K2HfBr6 (Fm-3m) was studied in r2SCAN+rVV10, where its ΔE_f equals -1.81 eV/atom.

NaIn2SbO6 (R3, rhombohedral) was studied in r2SCAN, where its ΔE_f equals -1.79 eV/atom.

Within r2SCAN, Y2Ni3B6 (Cmmm, orthorhombic) is found to have a ΔE_f of -0.61 eV/atom.

LaY2Ni4Ga2 (C2/m, monoclinic) was studied in r2SCAN, where its ΔE_f equals -0.54 eV/atom.

ZrVSi (P4/nmm, tetragonal) was studied in r2SCAN, where its ΔE_f equals -0.81 eV/atom.

Lu2SnAt2 (R-3m, rhombohedral) was studied in r2SCAN+rVV10, where its ΔE_f equals -1.01 eV/atom.

Within r2SCAN, L12 PdAu3 is found to have a ΔE_f of -0.09 eV/atom. In experiments on PdAu3 (alloy, Fm-3m), the formation enthalpy is -0.082 eV/atom (298 K, direct reaction calorimetry).

Within r2SCAN, SrNi2Al5 (Immm, orthorhombic) is found to have a ΔE_f of -0.51 eV/atom.

InAlS2 (C2/c) was studied in r2SCAN+rVV10, where its ΔE_f equals -0.95 eV/atom.

Ba2PmPaS6 (P21/c) was studied in r2SCAN+rVV10, where its ΔE_f equals -2.29 eV/atom.

MgPd6Si4 (P-6m2, hexagonal) was studied in r2SCAN, where its ΔE_f equals -0.61 eV/atom.

Within r2SCAN+rVV10, KAcTe2 (R-3m, rhombohedral) is found to have a ΔE_f of -1.76 eV/atom.